| Crystal | Space group | System | observed | Method | Remark | Result |
|---|---|---|---|---|---|---|
| PtAu3 | #25 | nickel on the gold site (site 1 of 3), 1 of 24 replaced | - | AM05 | - | N(E) within ~0.4 eV of E_F 0.576 states/eV per atom |
| Cu3AsS4 | P-43m | - | - | HSE06 | doubtful: the average over energy may be far from the value at the Fermi level itself, and can even change the other way | N(E) within ~0.4 eV of E_F 0.151 states/eV per atom |
| Na4CdAs2 | #166 | - | - | HSE06 | - | calculated min. direct gap 1.215 eV |
| Ca2BiAsO6 | #36 | zirconium on the bismuth site, 1 of 4 replaced | - | HSE06 | - | calculated maximum bandgap in the neighbourhood of the Fermi energy 1.975 eV; calculated E_LUMO − E_HOMO 1.975 eV; net spin magnetization integrated over the cell 1 μB; largest local magnetic moment (spin contribution) 0.245 μB |
| Cs2In2As2O | #12 | - | - | PBEsol | - | hole effective mass (harmonic mean over directions) 0.543 m_0; polycrystalline shear modulus in the Voigt-Reuss-Hill approximation 16.94 GPa; polycrystalline Young's modulus (Hill) 42.00 GPa; Hill-averaged Poisson ratio 0.239; longitudinal wave speed c_L in a polycrystal 3.027 km/s |
| Ti2WTa2C5 | #160 | neutral carbon-site vacancy (next to 3 Ti and 3 W), calculated in a cell of 40 atoms | - | HSE06 | - | N(E) within ~0.4 eV of E_F 0.270 states/eV per atom |
| PdAu3In3Sn3 | #156 | - | - | PET-OMat-S (machine-learned potential) | - | average volume per atom 23.9 A^3/atom |
| ScZr2As | #63 | - | - | LDA | - | N(E) within ~0.4 eV of E_F 0.922 states/eV per atom |
| ordered Ta1.5Nb0.5O5 | #1 | - | - | HSE06 | - | cell length a 4.877 Å; cell length b 5.540 Å; lattice parameter c 6.846 Å |
| TaFeB4 | #191 | (11-20) surface, t_film = 7.7 Å | - | HSE06 | doubtful: it includes the strain energy of another functional's geometry | specific surface energy 2.14 J/m^2 |
| CsAgPSe3 | P21/c | - | a = 6.807, b = 12.517 Å (single crystal, 296 K, single-crystal X-ray diffraction, on the paper's own axes) | r2SCAN | - | cell length a 6.864 Å; cell length b 12.66 Å; lattice parameter c 10.44 Å; cell angle beta (conventional cell) 125.0 degrees |
| Mg3Sn5O8 | #99 | - | - | LDA | - | calculated maximum bandgap in the neighbourhood of the Fermi energy 1.256 eV; calculated E_LUMO − E_HOMO 1.256 eV |
| BiTe2Br4 | P-1 | sheet, 1 layer | - | HISS+SOC | - | calculated min. direct gap 1.690 eV |
| NbAuAl | #107 | neutral niobium-site vacancy, 27-atom simulation cell, with respect to the elemental phases | - | PBEsol | - | E_form 1.62 eV |
| Ta5W2VC8 | #8 | neutral carbon-site vacancy (next to 6 Ta), 48-atom simulation cell, with respect to the elemental phases | - | r2SCAN | - | E_form 0.68 eV |
| 2H-CuAlO2 | P63/mmc | (10-10) surface, 12.3 Å film | - | LDA | doubtful: it includes the strain energy of another functional's geometry | specific surface energy 1.29 J/m^2 |
| Y6MoO12 | #148 | lanthanum on the yttrium site, 8.33% La-doped | - | PBEsol | - | calculated maximum bandgap in the neighbourhood of the Fermi energy 2.236 eV; calculated E_LUMO − E_HOMO 2.236 eV |
| NaIrS2 | #166 | neutral antisite sodium on the iridium sublattice, 28-atom simulation cell, with respect to the elemental phases | - | PET-OMat-S (machine-learned potential) | - | E_form -0.25 eV |
| WTi2IrO8 | Cmm2 | neutral Ti vacancy (site 2 of 2), 24-atom cell, from the pure elements | - | HSE06 | doubtful: it includes the strain energy of another functional's geometry | E_form 8.85 eV |
| GaS2 | #2 | 2D slab, number of layers: 2 | - | r2SCAN+D3(BJ) | - | VBM depth below vacuum 5.34 eV |
| MgSc4RuGa2 | #166 | neutral antisite gallium on the ruthenium sublattice, 32-atom simulation cell, with respect to the elemental phases | - | r2SCAN+rVV10 | - | E_form -0.35 eV |
| Ca6Pd5 | #12 | platinum on the palladium site (site 1 of 3), 1 of 15 replaced | - | r2SCAN | - | ΔE_sub -0.75 eV |
| YFe2Ga2C | #123 | neutral antisite carbon on the gallium sublattice, calculated in a cell of 24 atoms | - | r2SCAN | - | spin polarization P close to the Fermi level -2.21 %; largest local magnetic moment (spin contribution) 1.919 μB |
| Ti5Co4Al | #123 | (110) surface, t_film = 4.1 Å | - | PBEsol | - | mean nearest-neighbour distance 2.379 Å; film thickness (nucleus to nucleus) 2.186 Å; separation of the closest pair of atoms 2.302 Å |
| Pd4Au2Cu5 | #12 | - | - | PBEsol | - | elastic-constant Debye temperature T_D 277.2 K |
| Ti3Ga2O | #213 | - | - | rev-vdW-DF2 | - | N(E) within ~0.4 eV of E_F 0.493 states/eV per atom |
| Fr2PtH2 | I4/mmm | Rh substituting for Pt, 1 in 5 | - | r2SCAN | - | cell length a 4.504 Å; lattice parameter c 13.67 Å; mean dopant-site bond length (CN = 2) 1.719 Å; per-atom volume change ΔV/V_0 -0.297 % |
| ordered AgFeRh4Al0.5Ga1.5 | #139 | - | - | HSE06 | - | total magnetic moment per atom 0.64 Bohr magnetons per atom |
| TiPdZnAl | #216 | (110) surface, t_film = 10.9 Å | - | r2SCAN | - | specific surface energy 1.41 J/m^2 |
| CuHg2AlS4 | #82 | gold on the mercury site (site 2 of 2), 1 of 10 replaced | - | B3PW91 | doubtful | calculated maximum bandgap in the neighbourhood of the Fermi energy 0.701 eV |
| BaZrO3 (barium zirconium oxide) | #74 | tantalum on the zirconium site, 1 of 8 replaced | - | PBEsol | - | mean dopant-site bond length (CN = 6) 2.014 Å; per-atom volume change ΔV/V_0 -0.705 % |
| Ta2Nb | - | thin (10-10)-oriented layer, slab thickness ca. 12 Å, Miller indices {211} in the underlying cubic lattice, Zr substitution at the outermost Ta positions | - | SCAN+rVV10 | - | workfunction 3.35 eV |